Calculated properties

1. K2SeI4 (No. 139), shear strain of +2.25% between the [001] and [110] directions: PET-MAD-S 1.6+D3(BJ) (machine-learned potential) E_strained − E_unstrained 0.305 meV per atom, stress in shear 0.114 GPa
2. TaZrSi (No. 69): HSE06 formation energy -0.77 eV atom⁻¹
3. LiCu3TiTe4 (No. 215): HSE06 formation energy -0.61 eV atom⁻¹
4. alpha-germanium nitride, under uniaxial strain of +1.2% in the [11-20] direction: r2SCAN+D3(BJ) E_strained − E_unstrained 1.416 meV per atom, axial stress under uniaxial loading (tensile positive) 3.092 GPa
5. Ga4AlAs3N2 (No. 5), P = 8 GPa: r²SCAN (remark: without LO-TO splitting) maximum zone-center phonon frequency (no LO-TO splitting) 653 cm^-1
6. Sn6Se2Te3S (C2): r²SCAN (remark: doubtful: the cell and its end members may not have kept one structure) mixing energy relative to Sn3SeTe2 and Sn3SeS2 in the Immm structure 4.243 meV per atom
7. BiAlS3 (No. 11): HSE06 theoretical minimum direct band gap 2.194 eV
8. Ag2TaAsO6 (No. 2): WC (remark: doubtful: it includes the strain energy of another functional's geometry) formation energy -1.39 eV atom⁻¹
9. LaScS2 (No. 166): SevenNet-l3i5 (machine-learned potential) lowest optical-branch frequency at the BZ center (negative for an imaginary mode) 112.8 cm^-1
10. Nb3Au2 (No. 139), under uniaxial strain of +3% in the [100] direction: GGA-PBEsol volume per atom 17.4 Å^3/atom; vs expt.: unstrained Nb3Au2 (I4/mmm): volume = 17.34 Å³/atom (diffraction)
11. L12 TiAl3 (Pm-3m): GW (G0W0@PBE) theoretical band gap Eg 0.00 eV; vs expt.: TiAl3 (phase not stated): band gap = 0 eV (metallic, no gap)
12. In3AlAs3Sb (No. 6): r²SCAN lowest optical-branch frequency at the BZ center (negative for an imaginary mode) 36.54 cm^-1
13. Ga3AlP2As2 (No. 35): GGA-PBEsol formation energy -0.39 eV atom⁻¹
14. Zr4B2SbS (No. 187): r²SCAN (remark: doubtful) phonon contribution to the basal-plane electrical resistivity at 300 K 25.31 μΩ cm, c-axis electron-phonon resistivity at 300 K 117.5 μΩ cm, average distance an electron travels between collisions at 300 K 6.837 nm
15. Sn5Ge4Si (Imm2), at 2 GPa: BLYP volume per atom 30.3 Å^3/atom
16. ZrNbAl4 (F-43m), +1% biaxial strain in the (001) plane, other dimensions held: r²SCAN lowest optical-branch frequency at the BZ center (negative for an imaginary mode) 149.9 cm^-1
17. BaGeS2 (No. 6): r²SCAN theoretical band gap Eg 1.28 eV
18. monoclinic silver carbonate, P = 8 GPa: GGA-PBEsol Debye temperature (elastic) 284.8 K
19. LiMnBr4 (No. 82): DD-RSH-CAM net spin moment 0.00 μB per atom
20. CsIF (No. 139): r²SCAN formation energy -2.02 eV atom⁻¹
21. BaMg2SbBi (No. 156): GGA-PBEsol formation energy -0.71 eV atom⁻¹
22. Cu3Ni4Ge2 (No. 164): r2SCAN+rVV10 theoretical band gap Eg 0.00 eV
23. KAgPo (No. 129): SOGGA volume per atom 31.0 Å^3/atom
24. chalcopyrite MgGeSb2: HSE06 theoretical minimum direct band gap 0.943 eV